Simulation summary

Calculations on ordered PdNiSi0.5Ge1.5 [Pm] (under biaxial strain of +1.5% in the (001) plane) with GGA-PBEsol yield a calculated VBM–CBM gap of 0.0 eV.
With GGA-PBEsol, we obtain for a 2D slab of WNbSe3S (biaxially strained in plane by +1.6%) a work function of 5.6 eV.
With SCAN, we obtain for B1 CsBr (at a pressure of 2 GPa) a calculated lowest direct band-gap energy E_dir of 5.173 eV. When CsBr (CsCl type, Pm-3m) at ambient pressure is measured, the band gap is 7.3 eV (mostly low-temperature values).
Calculations on ordered ZnS0.5Se0.5 [P3m1] with SevenNet-l3i5 (machine-learned potential) yield a volume of 22 Å^3/atom.
With GGA-PBEsol, we obtain for rutile VO2 [P42/mnm] (+2% biaxial strain in the (001) plane) a unit-cell edge length a of 4.631 Å, a c-axis lattice parameter of 2.767 Å, a mass density of 4.643 g/cm³, a nearest-neighbor distance averaged over all atoms of 1.909 Å, a minimum distance from O to its nearest neighbors of 1.909 Å and a distance from O to its farthest first-shell neighbor of 1.959 Å. In experiments on unstrained VO2 (C4 (rutile type), P42/mnm), the density is 4.65 g/cm³. In experiments on unstrained VO2 (VO2 (R), rutile, P42/mnm), a = 4.53, c = 2.869 Å (polycrystal).
Calculations on ordered Sn0.25Si0.75 [Pmma] (+1.5% strain applied along the [010] axis) with GFN1-xTB (tight binding) yield a volume of 24 Å^3/atom.
With GGA-PBEsol, we obtain for ScPb2BiO6 (scandium lead bismuth oxide) [Fm-3m] a mass density of 9.022 g/cm³, a nearest-neighbor distance averaged over all atoms of 2.231 Å, a unit-cell edge length a of 8.256 Å and a mean distance between the bismuth site and the 6 closest atoms of 2.071 Å.
With DFT-LDA, we obtain for BaAl4Si3 (barium aluminum silicide) [P4/mmm] (in the unit cell of BaMg4Si3) a calculated VBM–CBM gap of 0.0 eV.
With GGA-PBE, we obtain for HfSiO4 [Cmmm] (under biaxial strain of -3% in the (001) plane) a unit-cell edge length a of 6.180 Å, a lattice parameter b of 6.366 Å, a c-axis lattice parameter of 3.036 Å, a mass density of 7.524 g/cm³, a nearest-neighbor distance averaged over all atoms of 1.837 Å and a minimum distance from Hf to its nearest neighbors of 2.040 Å. Experiment gives unstrained HfSiO4 (zircon type (hafnon), I41/amd) a density of 6.97 g/cm³ (synthetic).
Calculations on a 2D slab of ordered NbMoS2.5Se1.5 (biaxially strained in plane by +2%) with PW91 yield a work function of 5.9 eV.
Calculations on intermetallic Fe2CoPt [Amm2] (+3% strain applied along the [001] axis) with r²SCAN yield a calculated VBM–CBM gap of 0.0 eV.
Calculations on CaH2 [Fm-3m] (at 1.5 GPa) with vdW-DF-C09 yield a min. optical phonon freq. at Γ (imag. as negative) of 711.8 cm⁻¹.
With PBE0@PBE, we obtain for Ga2GeSiO7 [Cm] a calculated VBM–CBM gap of 5.6 eV.
With GGA-PBEsol, we obtain for ordered Hf0.5Zr0.5Si0.75Ge0.25 [Pm] (under biaxial strain of +1.2% in the (001) plane) a volume of 17 Å^3/atom.
Calculations on a 2D slab of ordered SbOCl0.5Br0.5 (uniaxially strained in-plane by +4.8%, normal to a shortest lattice vector) with GLLB-SC yield a calculated lowest direct band-gap energy E_dir of 3.282 eV.
With GGA-PBE, we obtain for Ge3Hf3N8 [P-6] a total (electronic + ionic) dielectric constant of 11.
Calculations on NbW2TaSi5 [Cm] with r²SCAN yield a mean distance between the tantalum site and the 10 closest atoms of 2.781 Å.
With SevenNet-l3i5 (machine-learned potential), we obtain for tetragonal PbTiO3 [P4mm] (+2.4% uniaxial strain along [001]) a ΔE vs. the undeformed cell of 0.832 meV/atom and a uniaxial stress (tension positive) of 0.805 GPa.
Calculations on intermetallic W2CoAl5 [P4/mmm] (+1% strain applied along the [100] axis) with GGA-PBE yield a density of states N(E) averaged over approximately EF ± 0.2 eV of 0.411 states/eV per atom, a spin polarisation near the Fermi level of -55.08 % and a largest single-site spin moment (m_max) of 1.307 μ_B.
With GGA-PBE, we obtain for Ba2SrTi3O9 (barium strontium titanium oxide) [Cmmm] (remark: doubtful: it includes the strain energy of another functional's geometry) a ΔEf of -3.1 eV per atom.
Calculations on hexagonal GaInO3 (under biaxial strain of +1% in the (0001) plane) with GGA-PBEsol yield a total (electronic + ionic) dielectric constant of 13.
Calculations on MoTi3S7Se [P3m1] (+3.6% strain applied along the [11-20] axis) with PBE+D3(BJ) (remark: doubtful) yield a density of states N(E) averaged over approximately EF ± 0.4 eV of 0.335 states/eV per atom.
With PET-OMAD-S (machine-learned potential), we obtain for B1 LuS a bulk modulus B0 of 117 GPa.
Calculations on half-Heusler NiTiGe [F-43m] with GGA-PBE yield a conduction-band effective mass of 0.93 m_e.
With r²SCAN, we obtain for VCl2 (vanadium chloride) [C2/m] a calculated VBM–CBM gap of 2.4 eV.
Calculations on a sheet of GaS with GGA-PBE yield a nearest-neighbor distance averaged over all atoms of 2.372 Å, a vertical height h between the lowest and highest atoms of 4.670 Å, a unit-cell edge length a of 3.643 Å and a mean distance between the sulfur site and the 3 closest atoms of 2.372 Å.
With GGA-PBE, we obtain for Pb2AlTaO6 (lead aluminum tantalum oxide) [P4/mmm] (under biaxial strain of +1% in the (001) plane) a hole effective mass mh* harmonically averaged over directions of 0.482 m_e, a ΔE vs. the undeformed cell of 2.379 meV/atom and an average of the two in-plane principal stresses (tension taken as positive) of 3.225 GPa.
Calculations on SnHfSi2O8 [I-4m2] with SevenNet-0+D3(BJ) (machine-learned potential) yield a ΔEf of -2.8 eV per atom.
Calculations on β-Si3N4 (under biaxial strain of +1.5% in the (0001) plane) with PET-MAD-S 1.6 (machine-learned potential) yield a volume of 11 Å^3/atom. Experiment gives unstrained Si3N4 (P63/m) a volume of 10.39 Å³/atom (150 K, diffraction).
Calculations on Cu2O [Pn-3m] with HSE06+D3(BJ) yield a calculated VBM–CBM gap of 2.0 eV. In experiments on Cu2O (Pn-3m), the band gap is 2.17 eV (cuprite).
Calculations on fcc Cu with MS2 yield a density of states N(E) averaged over approximately EF ± 0.2 eV of 0.292 states/eV per atom and an average electron speed at the Fermi level of 11.07 10⁵ m/s.
With GGA-PBE, we obtain for ordered W0.8Mo0.2N [Amm2] a volume of 10 Å^3/atom.